At the r2SCAN+rVV10 level, CaSn₃S₄ (Pm, #6) shows a modulus of rigidity (G) of 21 GPa and a tensile modulus of 55 GPa.
At the r²SCAN level, Al₂Se₂S (Imm2, #44) shows a modulus of rigidity (G) of 22 GPa and a tensile modulus of 54 GPa.
At the r2SCAN+rVV10 level, Ni₃B (Pnma, #62) shows a modulus of rigidity (G) of 92 GPa and a tensile modulus of 248 GPa.
At the r²SCAN level, Nb5Pt3O (P63/mcm) shows a modulus of rigidity (G) of 72 GPa and a tensile modulus of 196 GPa.
According to r²SCAN, Sc₂Al (P6₃/mmc, #194) has a modulus of rigidity (G) of 52 GPa and a tensile modulus of 125 GPa.
Experiment gives MgAgSb (I-4c2) a Young's modulus of 55 GPa (polycrystal, nanostructure, indentation). At the r2SCAN+rVV10 level, alpha-MgAgSb shows a modulus of rigidity (G) of 21 GPa and a tensile modulus of 58 GPa.
At the r2SCAN+rVV10 level, Sc₁₀Sn₃Sb₃ (P-62m, #189) shows a modulus of rigidity (G) of 53 GPa and a tensile modulus of 130 GPa.
According to r²SCAN, Ca₂OsSi₂ (C2/m, #12) has a modulus of rigidity (G) of 49 GPa and a tensile modulus of 119 GPa.
According to r2SCAN+rVV10, ScSbSe₃ (P2₁/m, #11) has a modulus of rigidity (G) of 15 GPa and a tensile modulus of 38 GPa.
According to r²SCAN, Ba₂Ag₂Sn (C2/c, #15) has a modulus of rigidity (G) of 17 GPa and a tensile modulus of 44 GPa.
At the r²SCAN level, TlLu₇Y₈O₁₆(O₂)₈ (Cm, #8) shows a modulus of rigidity (G) of 68 GPa and a tensile modulus of 179 GPa.
According to r2SCAN+rVV10, PbCuO₂Cl (Cmcm, #63) has a modulus of rigidity (G) of 23 GPa and a tensile modulus of 61 GPa.
According to r²SCAN, Ti₂Ga₃ (P4/m, #83) has a modulus of rigidity (G) of 80 GPa and a tensile modulus of 196 GPa.
At the r²SCAN level, Er₃InS₆ (Cmc2₁, #36) shows a modulus of rigidity (G) of 34 GPa and a tensile modulus of 87 GPa.
According to r²SCAN, MgCo₂(PO₄)₂ (P2₁/c, #14) has a modulus of rigidity (G) of 38 GPa and a tensile modulus of 100 GPa.
According to r²SCAN, Hf₅Ga₃ (P6₃/mcm, #193) has a modulus of rigidity (G) of 81 GPa and a tensile modulus of 201 GPa.
According to r²SCAN, Ti₃SiN₂ (P6₃/mmc, #194) has a modulus of rigidity (G) of 138 GPa and a tensile modulus of 341 GPa.
According to r2SCAN+rVV10, Sb8Te9 (R-3m) has a modulus of rigidity (G) of 21 GPa and a tensile modulus of 52 GPa.
At the r²SCAN level, LiSc₄Se₅ (I4/m, #87) shows a modulus of rigidity (G) of 49 GPa and a tensile modulus of 120 GPa.
At the r²SCAN level, TiGe64 (P-43m) shows a modulus of rigidity (G) of 43 GPa and a tensile modulus of 106 GPa.
According to r²SCAN, Ti₅Al₂Sn (I4/mmm, #139) has a modulus of rigidity (G) of 70 GPa and a tensile modulus of 174 GPa.
According to GGA-PBEsol, Zr₃AlN (Cmcm, #63) has a modulus of rigidity (G) of 93 GPa and a tensile modulus of 229 GPa.
At the r²SCAN level, Pt₇Ga (Fm-3m, #225) shows a modulus of rigidity (G) of 58 GPa and a tensile modulus of 161 GPa.
According to r2SCAN+D4, Y₃N₂ (Fddd, #70) has a modulus of rigidity (G) of 75 GPa and a tensile modulus of 185 GPa.
According to r²SCAN, Cd16FeSi15N32 (P1) has a modulus of rigidity (G) of 84 GPa and a tensile modulus of 219 GPa.
According to r²SCAN, BaPbP (P4/nmm, #129) has a modulus of rigidity (G) of 18 GPa and a tensile modulus of 47 GPa.
At the r²SCAN level, Y₂Pd₅Ga₅ (Pmmm, #47) shows a modulus of rigidity (G) of 49 GPa and a tensile modulus of 129 GPa.
According to r²SCAN, Ru7B3 (P63mc) has a modulus of rigidity (G) of 117 GPa and a tensile modulus of 312 GPa.
According to r2SCAN+U+rVV10, Cu₅V₂O₁₀ (P-1, #2) has a modulus of rigidity (G) of 39 GPa and a tensile modulus of 98 GPa.
At the r²SCAN level, Cd2ZnO3 (Imm2) shows a modulus of rigidity (G) of 22 GPa and a tensile modulus of 62 GPa.
According to r2SCAN+rVV10, Sr₂PdCu (P2₁/m, #11) has a modulus of rigidity (G) of 20 GPa and a tensile modulus of 50 GPa.
At the r²SCAN level, MgGa₂SnN₄ (Pmn2₁, #31) shows a modulus of rigidity (G) of 85 GPa and a tensile modulus of 217 GPa.